Computed values

DFT-r2SCAN predicts that Ca4Tl3Sn (P4/mmm, #123) has a bulk modulus B of 38 GPa.
Experimentally, Ti2AlN (P63/mmc) has a bulk modulus of 176.3 GPa (ultrasonic pulse echo). DFT-r2SCAN predicts that Ti2AlN (R-3m, #166) has a bulk modulus B of 163 GPa.
DFT-r2SCAN gives MnHf3N4 (Pm-3m, #221) a bulk modulus B of 260 GPa.
DFT-PBEsol gives Zr6Ge2B (P-62m, #189) a bulk modulus B of 134 GPa.
DFT-r2SCAN predicts that NaLa2CuGa2Ta2O12 (P4_2/n, #86) has a bulk modulus B of 185 GPa.
DFT-r2SCAN predicts that TiTaC2 (R-3m, #166) has a bulk modulus B of 298 GPa.
DFT-r2SCAN predicts that TaW3 (Fm-3m) has a bulk modulus B of 292 GPa.
r2SCAN+rVV10 predicts that Ba5Sb3Br (P63/mcm) has a bulk modulus B of 32 GPa.
DFT-r2SCAN gives YPa2C3 (I4/mmm, #139) a bulk modulus B of 169 GPa.
When WN (P-6m2) is measured, the bulk modulus is 383 GPa. DFT-r2SCAN gives WN (Pm-3m, #221) a bulk modulus B of 374 GPa.
DFT-r2SCAN gives Sr2PbTiO6 (P2_1/c, #14) a bulk modulus B of 154 GPa.
DFT-r2SCAN gives CaTi3N4 (R-3m, #166) a bulk modulus B of 238 GPa.
DFT-PBEsol gives Ti2Ni8IrPtAl4 (P4/mmm, #123) a bulk modulus B of 205 GPa.
DFT-r2SCAN gives Ta3GeC2 (P6_3/mmc, #194) a bulk modulus B of 251 GPa.
DFT-r2SCAN gives Lu2Hf2Ti2Ga3N3 (Cmc21) a bulk modulus B of 142 GPa.
DFT-r2SCAN predicts that Hf2SnO6 (P4_2/mnm, #136) has a bulk modulus B of 220 GPa.
DFT-r2SCAN gives Heusler Ru2TiAl a bulk modulus B of 226 GPa.
DFT-PBEsol gives Cd2In3Sn3O12 (R3, #146) a bulk modulus B of 150 GPa.
DFT-r2SCAN predicts that HfSi (Cmcm, #63) has a bulk modulus B of 161 GPa.
DFT-r2SCAN gives CuBeAlSi2S7 (P6_1, #169) a bulk modulus B of 47 GPa.
r2SCAN+rVV10 gives TeO3 (R-3c) a bulk modulus B of 119 GPa.
DFT-PBEsol gives Ti6IrGa (Pm-3, #200) a bulk modulus B of 148 GPa.
DFT-r2SCAN gives Hf6PtSb2 (P-62m, #189) a bulk modulus B of 137 GPa.
DFT-r2SCAN predicts that CsScHf3Zr8N16 (R3m, #160) has a bulk modulus B of 71 GPa.
DFT-r2SCAN gives Ta6Pt8Be15 (Fm-3m, #225) a bulk modulus B of 219 GPa.
DFT-r2SCAN gives Co3CuSi8 (P4/mmm, #123) a bulk modulus B of 178 GPa.
DFT-r2SCAN gives GeSi3O8 (C2, #5) a bulk modulus B of 16 GPa.
DFT-r2SCAN predicts that ScTi3V4W4B8C4 (Amm2, #38) has a bulk modulus B of 287 GPa.
DFT-r2SCAN predicts that CoNi2Be3 (P4/mmm, #123) has a bulk modulus B of 204 GPa.
DFT-r2SCAN gives rosiaite (PbSb2O6) a bulk modulus B of 106 GPa.
DFT-r2SCAN gives CaThB2N4 (R32, #155) a bulk modulus B of 158 GPa.
DFT-r2SCAN gives Hf6BeGe2 (P-62m, #189) a bulk modulus B of 131 GPa.